First-principles data

titanium iron tin carbide (Ti2Fe4SnC) (P4/mmm, no. 123)
functional: PET-OMat-S (machine-learned potential)
mean atomic volume: 12 Å³ per atom

Hf2ZrTi3H6 (Pm)
functional: vdW-DF-cx
mean atomic volume: 11 Å³ per atom

HfZrTi2O8 (C222)
functional: PET-OMAD-S (machine-learned potential)
mean atomic volume: 13 Å³ per atom

hafnium tungsten nitride (HfWN2) (P-6, no. 174)
functional: DFT (PBE)
mean atomic volume: 12 Å³ per atom

paraelectric lithium metatantalate
functional: MACE-MPA-0 (machine-learned potential)
mean atomic volume: 11 Å³ per atom
observed: LiTaO3 (R3c): volume = 10.56 Å³/atom (diffraction)

In2GaAlO6 (Cm)
functional: DFT (PBEsol)
mean atomic volume: 11 Å³ per atom

HfPtS2Se2 (Pm, no. 6)
functional: PET-MAD-S 1.6+D3(BJ) (machine-learned potential)
mean atomic volume: 22 Å³ per atom

Ge3Sn4Si (Cm, no. 8)
functional: GFN1-xTB (tight binding)
mean atomic volume: 28 Å³ per atom

zirconium monogermanide (ZrGe) (Pnma, no. 62)
functional: DFT (PBEsol)
mean atomic volume: 18 Å³ per atom

yttrium platinum germanide (YPtGe) (F-43m, no. 216)
functional: DFT (r2SCAN)
mean atomic volume: 22 Å³ per atom

Cd2AlIn3O8 (R-3m)
functional: DFT (LDA)
mean atomic volume: 13 Å³ per atom

Ga2AlInO6 (R3)
functional: MACE-MPA-0 (machine-learned potential)
mean atomic volume: 10 Å³ per atom

gamma titanium monoaluminide
functional: DFT (PBE)
mean atomic volume: 16 Å³ per atom

Cr-Fe compound Cr3Fe4 (C2/m, no. 12)
functional: SevenNet-0 (machine-learned potential)
mean atomic volume: 11 Å³ per atom

TaAsBr (R3m, no. 160)
functional: PBE+D3(BJ)
mean atomic volume: 22 Å³ per atom

SnPb3S4 (Pm-3m)
functional: SevenNet-l3i5 (machine-learned potential)
mean atomic volume: 27 Å³ per atom